Calculated properties

r2SCAN gives hexagonal zirconium cobalt phosphide Zr5Co19P12 (P-62m, No. 189) an electron occupation of the 4d subshell per zirconium atom of 3.2, a band center ε_4d − EF of occupied Zr states of -3.15 eV, an electron occupation of the 3d subshell per cobalt atom of 7.9, a band center ε_3d − EF of occupied Co states of -2.36 eV, an electron occupation of the 3p subshell per phosphorus atom of 3.7 and a band center ε_3p − EF of occupied P states of -5.57 eV. r2SCAN predicts that monoclinic rhodium tin telluride RhSnTe (P21/c, No. 14) has a closest Rh–Sn contact distance of 2.61 angstrom and a closest Rh–Te contact distance of 2.69 angstrom. r2SCAN+rVV10 gives monoclinic Cs2Hg2P2Se6 (C2/m, No. 12) an electron occupation of the 5p subshell per cesium atom of 6.0, an occupied Cs 5p band center relative to the valence band maximum of -8.29 eV, an electron occupation of the 5d subshell per mercury atom of 9.9, an occupied Hg 5d band center relative to the valence band maximum of -6.91 eV, an electron occupation of the 3p subshell per phosphorus atom of 3.0 and an electron occupation of the 4p subshell per selenium atom of 4.6. r2SCAN+U predicts that orthorhombic copper cadmium palladium oxide CuCdPdO4 (Imma, No. 74) has a net spin moment of 0.00 μB per atom. HSE06 predicts that LiMnTiF6 (P321) has a theoretical minimum vertical gap between the valence and conduction bands of 3.38 eV. r2SCAN predicts that C15 HoRh2 has a formation enthalpy of -0.82 eV atom⁻¹. r2SCAN gives orthorhombic scandium zirconium palladium germanide Sc2ZrPd4Ge4 (Immm, No. 71) a G of 65.5 GPa, an E of 170 GPa, a ν of 0.30, a D_calc of 7.97 g/cm^3, a K of 142 GPa and an AU of 0.09. HSE06 predicts that BaZn2P2 (I4/mmm) has a theoretical minimum vertical gap between the valence and conduction bands of 1.00 eV and a theoretical band gap with SOC of 0.53 eV. r2SCAN shifted to the HSE06 gap predicts that rhombohedral cesium neptunium oxide Cs6NpO6 (R-3, No. 148) has a refractive index for 589 nm light polarised normal to the c axis of 1.87 and a nc(589 nm) of 1.85. r2SCAN predicts that miassite (Rh17S15) (remark: metallic, and in good metals electrons carry most of the heat) has a bulk-to-shear modulus ratio of 2.24, a speed of sound (longitudinal) of 6.06 km s⁻¹, a transverse elastic wave velocity vt of 3.21 km s⁻¹, an average speed of sound of 3.59 km s⁻¹, a ΘD of 429 K and a theoretical minimum κL of 1.1 W m-1 K-1. In experiments on it, the Debye temperature is 456 K (cubic Pm-3m, single crystal, calorimetric, low-temperature heat capacity). r2SCAN gives tetragonal praseodymium neodymium nitride PrNd4N5 (I4, No. 79) an n-type DOS effective mass of 0.18 m0, an effective density of states in the conduction band at room temperature of 1.9e+18 cm⁻³, a gap to the next-higher conduction band of 1.30 eV, an effective mass (holes) of 0.54 m0, a hole DOS effective mass of 1.5 m0 and an effective DOS Nv (T = 300 K) of 4.7e+19 cm⁻³. r2SCAN gives tetragonal Ca-Co-Ga compound CaCoGa6 (P4/mmm, No. 123) an imaginary dielectric function ε2 (interband only) at 3 eV of 20 and an imaginary dielectric function ε2 (interband only) at 5 eV of 7.3. GW (G0W0 from r2SCAN) predicts that monoclinic ordered ZnSiAs1.5P0.5 (C2, No. 5) has a theoretical VBM–CBM gap of 1.95 eV. r2SCAN gives trigonal zinc platinum oxide ZnPt2O6 (P-31m, No. 162) a width of the energy range where the principal components of Re ε differ in sign of 0.00 eV and a mean interband ε″ (800–2500 nm) of 8.7. r2SCAN+rVV10 gives NH4AgMoS4 (I-4) a mean atomic volume of 16.3 A^3/atom. r2SCAN predicts that ZrRhIrSn (I-4m2) has a small-sphere absorption in water over the 400–700 nm range of 9.2 μm²/μm³ and a small-sphere absorption in water over the 700–1350 nm range of 2.9 μm²/μm³.